Calculated properties

Within DFT (r2SCAN), MnFeB2 in No. 38 is found to have a bulk modulus K of 240 GPa.

Zr2TiN3 in No. 71 was studied in DFT (r2SCAN), where its bulk modulus K equals 265 GPa.

Within DFT (r2SCAN), Heusler Ni2VGa is found to have a bulk modulus K of 206 GPa.

Within DFT-PBEsol, SrAu2In2 in Pnma is found to have a bulk modulus K of 66 GPa.

Fe2AlB2 MAB phase was studied in DFT (r2SCAN), where its bulk modulus K equals 231 GPa. In experiments on it, the bulk modulus is 162.4 GPa (298 K, mechanical resonance).

Within r²SCAN+U+rVV10, cupromolybdite (Cu3Mo2O9) is found to have a bulk modulus K of 57 GPa.

Within DFT (r2SCAN), TiSb in No. 194 is found to have a bulk modulus K of 86 GPa.

LiCaN in No. 62 was studied in r²SCAN+rVV10, where its bulk modulus K equals 76 GPa.